kesterite Cu2ZnSnSe4 [I-4]
functional: PBEsol
volume: 22.6 Å^3/atom
expt.: Cu2ZnSnSe4 (I-42m): volume = 22.93 Å³/atom (diffraction)

NbZrGe2Sb2 [P4mm, tetragonal]
functional: rev-vdW-DF2
volume: 20.8 Å^3/atom

ZrHf2TaN4 (zirconium hafnium tantalum nitride) [P2/m, monoclinic]
functional: SevenNet-0 (machine-learned potential)
volume: 11.6 Å^3/atom

Pb4S3O5 [P1]
functional: LDA
volume: 17.4 Å^3/atom

delafossite silver aluminum oxide [R-3m, rhombohedral], -0.75% [1-100] uniaxial strain
functional: PET-OMAD-S (machine-learned potential)
volume: 10.9 Å^3/atom
expt.: unstrained AgAlO2 (P63/mmc): volume = 11.09 Å³/atom (diffraction)

intermetallic W6PtGa [Pm-3, cubic]
functional: r2SCAN+SOC
volume: 15.5 Å^3/atom

In2Ga2AlAs5 (indium gallium aluminum arsenide) [I-4m2, tetragonal], under biaxial strain of -0.8% in the (001) plane
functional: r²SCAN
volume: 24.7 Å^3/atom

intermetallic ZrNbAl4 [F-43m, cubic], under biaxial strain of -0.5% in the (001) plane
functional: MS0
volume: 16.5 Å^3/atom